First-principles data

Compound, Symmetry, Case, Theory, Remark, Result, measured
SnMoTi₂, No. 40, -, OFR2, -, density of states within about 0.2 eV of the Fermi level 1.316 states/eV per atom, -
GdTaO4, P2/c, -, PET-OMat-S (machine-learned potential), -, lowest optical phonon at the zone centre (negative if imaginary) 97.46 cm⁻¹, -
SnAu₄In₃, No. 229, -, OFR2, doubtful: it includes the strain energy of another functional's geometry, energy of formation -0.06 eV per atom, -
2H-MoTe2, P63/mmc, -1% biaxial strain in the (0001) plane, r2SCAN+rVV10, -, strain normal to the (0001) plane 0.526 %, -
Sr₂CuO₃ (distrontium copper trioxide), No. 71, -, rev-vdW-DF2, -, volume 14.6 Å³ per atom, volume = 14.54 Å³/atom (diffraction)
Ra2TlTaO6, Fm-3m, -, HSE06, -, calculated band gap 3.70 eV, -
MgCd2Zn3Se6, P3m1, -, DSH, -, calculated band gap 2.47 eV, -
VRhGe, F-43m, -, PBEsol, -, bulk modulus 188 GPa, -
TiZrSe₃Te, No. 156, -, r²SCAN, -, density of states within about 0.2 eV of the Fermi level 0.216 states/eV per atom, -
zircon-type ZrSiO₄, -, -, r²SCAN, -, static permittivity 12.4, static permittivity = 12 (tetragonal)
beta-KrF2, P42/mnm, at 1 GPa, BEEF-vdW, without LO-TO splitting, top optical phonon 502 cm⁻¹, -
HgPb₃S₂Se₂, No. 160, -, HSE06, -, calculated band gap 1.18 eV, -
SiP, C2/m, +3% uniaxial strain along [010], r2SCAN+D3(BJ), without LO-TO splitting, top optical phonon 550 cm⁻¹, unstrained SiP (Cmc21): highest zone-centre phonon = 554 cm⁻¹ (polarised Raman)
Au (gold), -, under uniaxial strain of -1.5% in the [001] direction, r²SCAN, "doubtful: the k-mesh, or the interpolation on it, may be too coarse", volume 17.5 Å³ per atom, unstrained Au (Fm-3m): volume = 16.96 Å³/atom (diffraction)
ScSbO₄, No. 65, -, PBEsol, -, transverse speed of sound in a polycrystal 4.155 km/s; elastic Debye temperature 604.2 K, -
AuBr, Cmme, -, TASK, -, calculated smallest direct gap 2.356 eV, -
wurtzite cadmium monoxide, No. 186, -, HSE06, -, calculated smallest direct gap 1.054 eV, CdO (Fm-3m): smallest direct gap = 2.35 eV (295 K)
AuAgCs₂Te₂, No. 187, under uniaxial strain of -0.5% in the [0001] direction, PBEsol, -, volume 35.6 Å³ per atom, -
TiZrO₄Br₄, No. 5, -, r2SCAN+D3(BJ), doubtful, mean electron mass 6.01 electron masses, -
Ir₂Hf₂Ca, No. 139, -, PBEsol, -, energy of formation -0.70 eV per atom, -
La₃SeS₂, No. 164, -, PBEsol, -, calculated band gap 0.00 eV, -
W₂GaAlSc₂O₁₂, No. 147, -, PBEsol, -, static permittivity 31.1, -
HfPtSe3Te, P3m1, -0.75% biaxial strain in the (0001) plane, rVV10, without LO-TO splitting, top optical phonon 206 cm⁻¹, -
Zr2Ni2GeSi, P4mm, -, PBEsol, -, density of states within about 0.2 eV of the Fermi level 0.552 states/eV per atom; shear modulus (Hill average) 90.17 GPa; Young's modulus (Hill average) 228.7 GPa; elastic constant C11 259.7 GPa; elastic constant C12 98.33 GPa; elastic constant C13 116.8 GPa, -